First-principles data

## cubic rubidium calcium fluoride
vdW-DF2 results
formation enthalpy: -3.79 eV per atom

## forsterite (Mg2SiO4) [Pnma]
revPBE results
elastic stiffness coefficient c$_{33}$: 283 GPa
elastic stiffness coefficient c$_{44}$: 69.4 GPa
elastic stiffness coefficient c$_{66}$: 54.7 GPa

## MgTe2O5 [Pbcn]
HSE06, corrected for spin-orbit coupling results
calculated minimum direct band gap: 3.36 eV

## Au$_{3}$Ho [Pmmn]
optB88-vdW results
formation enthalpy: -0.79 eV per atom

## Heusler Ni2MnSn [Fm-3m]
DFT-r2SCAN results
average volume per atom: 13.7 Å^3/atom
lab value: volume 13.85 Å³/atom (diffraction)

## L10 HgPt
vdW-DF-cx results
longitudinal elastic wave velocity: 3.47 km/s
v$_{T}$: 1.47 km/s
θ$_{D}$: 190 K
lab value: HgPt (tetragonally distorted cubic, P4/mmm): Debye temperature 206 K (from recoil-free fraction, two-phase HgPt + Hg2Pt sample, 199Hg Mössbauer spectroscopy)

## thorium sesquisulfide [Pnma]
PET-OMat (a learned potential that was trained on PBE), at its own relaxed structure and not DFT's results
average volume per atom: 23.3 Å^3/atom
lab value: volume 23.61 Å³/atom (diffraction)

## wurtzite cadmium sulfide [P6$_{3}$mc]
HSE06+D3 results
calculated minimum direct band gap: 2.28 eV
lab value: band gap 2.42 eV (bulk)

## β-cadmium tellurite
HSEsol results
lattice parameter a: 7.383 Å
lattice constant b: 14.374 Å
lattice parameter c: 10.971 Å
lab value: a = 7.458, b = 14.522, c = 11.046 Å (293 K, diffraction, on the paper's own axes)

## rock salt sodium fluoride [Fm-3m]
rev-vdW-DF2 results
formation enthalpy: -2.83 eV per atom
lab value: formation enthalpy -576.5 kJ/mol, or -2.988 eV/atom (rocksalt, 298 K)

## cubic double perovskite barium zinc tungstate
revPBE+D3 results
remark: of the electrons alone, at long wavelengths
refr. index: 2.21
Δn: 0.000

## α-calcium
BLYP results
lattice parameter a: 5.539 Å
lab value: a = 5.582 Å (fcc)

## mullite-type Mn$_{2}$BiO$_{5}$
HSE06+D3 results
K$_{0}$: 155 GPa
lab value: bulk modulus 138 GPa (synchrotron powder XRD in diamond anvil cell)

## sulvanite-type copper niobium sulfide
DFT-PBE results
lattice parameter a: 5.543 Å
lab value: a = 5.501 Å (powder XRD)

## CdCl2-type nickel chloride, on the r2SCAN+U+rVV10 structure
r2SCAN+U+rVV10 with independent particles and r2SCAN+U+rVV10's gap, at long wavelengths results
refr. index: 2.01
Δn: 0.0801

## Ca2N [R-3m]
DFT-r2SCAN results
lattice parameter a: 3.590 Å
lattice parameter c: 19.322 Å
lab value: a = 3.624, c = 19.1 Å (powder diffraction)